DFT results

A neutral Mg vacancy in MgPt6Bi (space group P4/mmm) (32-atom cell, from the pure elements) was studied in r2SCAN, where its E_form equals 3.3 eV. Within LDA, a Re_W center in monoclinic WAlO₄ (space group C2/m, monoclinic) (1-in-6 replacement) is found to have a total spin moment per cell of 1 Bohr magnetons and a largest atomic spin magnetic moment of 0.543 Bohr magnetons. The (110) surface of SiN2 (space group Pa-3) (4.7 Å film) was studied in WC (remark: doubtful: it includes the strain energy of another functional's geometry), where its specific surface energy equals 4.8 J/m^2. Within rVV10, an ultrathin sheet of trigonal GeS (space group P3m1, trigonal) (2-layer) (remark: doubtful) is found to have an ionization potential of 6.4 eV. Experimentally, GeS (orthorhombic (GeS-type, Pnma)) has an ionisation energy of 5.7 eV (photoemission). A neutral Te vacancy (site 3 of 8) in Hg10SSeTe8 (space group P1) (40-atom cell, from the pure elements) was studied in HSE06 (remark: doubtful: it includes the strain energy of another functional's geometry), where its E_form equals 1.5 eV. WC-type NbN (space group P-6m2) was studied in SOGGA, where its volume per atom equals 11 A^3/atom. Experiment gives it a volume of 10.44 Å³/atom (diffraction). Within optB88-vdW, a (101̄1)-oriented surface of rhombohedral Y₄Ru₂Ag (space group R3̄m, rhombohedral) (d_slab = 8.2 Å) is found to have an electron work function of 2.6 eV. Within HSE06, the (100) surface of UBN (space group Cmcm) (3.5 Å film) is found to have a N(E) within ~0.2 eV of E_F of 0.646 states/eV per atom. auricupride (AuCu₃) was studied in optB88-vdW, where its N(E) within ~0.4 eV of E_F equals 0.287 states/eV per atom. Within r2SCAN+D3(BJ), triclinic In₂Ga₆AsSe₇ (space group P1, triclinic) (two widely spaced dopants) is found to have a lattice parameter a of 7.703 Å, a unit-cell parameter b of 7.737 Å, a c-axis lattice parameter of 16.23 Å and a minimum As–As separation of 6.281 Å. orthorhombic K₃F₂Br (space group Immm, orthorhombic) was studied in r2SCAN+SOC, where its theoretical energy band gap equals 5.1 eV. rhombohedral ScInTe₂ (space group R3̄m, rhombohedral) was studied in r2SCAN (remark: without LO-TO splitting), where its maximum zone-center phonon frequency (no LO-TO splitting) equals 236 cm⁻¹.